DFT results

Task: estimate the HISS result for Si substituting for C in YScCS in P63mc (1 in 8).
Answer: calculated maximum bandgap in the neighbourhood of the Fermi energy 0.511 eV and calculated gap between the highest occupied and lowest unoccupied levels 0.511 eV

Q: What does DFT-r2SCAN give for neutral V(Na) (9-fold site) in rhombohedral As2CdNa4 in #166 (28-atom host supercell)?
A: The calculated maximum bandgap in the neighbourhood of the Fermi energy is 0.872 eV and the calculated gap between the highest occupied and lowest unoccupied levels is 0.000 eV.

Task: estimate the DFT (LDA) result for Cl(S) (site 2 of 2) in triclinic ordered HfS0.8Se1.2 in #2 (substitution level 1/8).
Answer: calculated maximum bandgap in the neighbourhood of the Fermi energy 0.551 eV and calculated gap between the highest occupied and lowest unoccupied levels 0.000 eV
In experiments on undoped HfS0.8Se1.2 (alloy, CdI2-type layered hexagonal, P-3m1), the band gap is 1.54 eV (300 K, optical absorption).

Q: What does DFT (LDA) give for Zn substituting for Cr (site 1 of 2) in ScVCr2O6 in R3 (1 in 8) (remark: doubtful)?
A: The calculated maximum bandgap in the neighbourhood of the Fermi energy is 0.443 eV.

Task: estimate the HSE06+D3(BJ) result for triclinic InS2Sb3Te4 in #1.
Answer: calculated maximum bandgap in the neighbourhood of the Fermi energy 0.458 eV and calculated gap between the highest occupied and lowest unoccupied levels 0.458 eV

Q: What does DSH give for Pb(Sn) in trigonal HfSe8SnZr2 in #164 (substitution level 1/4)?
A: The calculated maximum bandgap in the neighbourhood of the Fermi energy is 0.550 eV and the calculated gap between the highest occupied and lowest unoccupied levels is 0.550 eV.

Task: estimate the HISS result for Cd6SnSi5P9As3 in P1 (close pair).
Answer: calculated maximum bandgap in the neighbourhood of the Fermi energy 2.166 eV and calculated gap between the highest occupied and lowest unoccupied levels 2.166 eV

Task: estimate the DFT-HSE06 result for N(O) in rhombohedral Cs3F3O3Te in #146 (substitution level 1/9).
Answer: calculated maximum bandgap in the neighbourhood of the Fermi energy 2.507 eV, calculated gap between the highest occupied and lowest unoccupied levels 2.507 eV, total spin moment m_s of the cell 1 Bohr magnetons and largest on-site spin moment 0.716 Bohr magnetons

Task: estimate the HISS result for Ga(Fe) in monoclinic Fe2O4Y in #10 (substitution level 1/8) (remark: doubtful: the cells may differ in a second way, such as a distortion that only some of them made, so their differences needn't come from the stated change).
Answer: calculated maximum bandgap in the neighbourhood of the Fermi energy 2.600 eV, calculated gap between the highest occupied and lowest unoccupied levels 2.600 eV and largest on-site spin moment 4.117 Bohr magnetons

Task: estimate the DFT-HSE06 result for a neutral Se-on-As antisite in K3BiAs6Se12 in P-3 (44-atom cell).
Answer: calculated maximum bandgap in the neighbourhood of the Fermi energy 1.157 eV and calculated gap between the highest occupied and lowest unoccupied levels 0.000 eV

Q: What does r2SCAN+rVV10 give for NaCoNi2O6 in C2/m?
A: The calculated maximum bandgap in the neighbourhood of the Fermi energy is 1.161 eV and the calculated gap between the highest occupied and lowest unoccupied levels is 1.161 eV.

Q: What does TASK give for neutral V(Pb) (site 3 of 3) in monoclinic Pb3Se4Sn2Te in #8 (30-atom host supercell)?
A: The calculated maximum bandgap in the neighbourhood of the Fermi energy is 1.108 eV and the calculated gap between the highest occupied and lowest unoccupied levels is 0.000 eV.

Task: estimate the DFT-HSE06 result for orthorhombic ordered In0.875Al0.125P in #42.
Answer: calculated maximum bandgap in the neighbourhood of the Fermi energy 1.691 eV and calculated gap between the highest occupied and lowest unoccupied levels 1.691 eV

Task: estimate the r2SCAN+rVV10 result for W(Mo) (site 2 of 2) in triclinic Cu3Mo2O9 in #2 (substitution level 1/4) (remark: doubtful).
Answer: calculated maximum bandgap in the neighbourhood of the Fermi energy 1.076 eV

Task: estimate the r2SCAN0 result for Zn substituting for Al in GdAlO3 perovskite in Pnma (1 in 8).
Answer: calculated maximum bandgap in the neighbourhood of the Fermi energy 5.839 eV, calculated gap between the highest occupied and lowest unoccupied levels 1.748 eV, total spin moment m_s of the cell 57 Bohr magnetons and largest on-site spin moment 6.961 Bohr magnetons
Measurements on undoped GdAlO3 (Pnma) find an optical gap of 7.08 eV (host exciton energy).

Task: estimate the HISS result for C(N) (site 2 of 3) in monoclinic ordered Ga0.4Al0.6N in #12 (substitution level 1/20).
Answer: calculated maximum bandgap in the neighbourhood of the Fermi energy 2.795 eV, total spin moment m_s of the cell 1 Bohr magnetons and largest on-site spin moment 0.418 Bohr magnetons
When Ga0.4Al0.6N (alloy, P63mc) is measured, the band gap is 5.0 eV (film, 10 K, band-edge photoluminescence peak).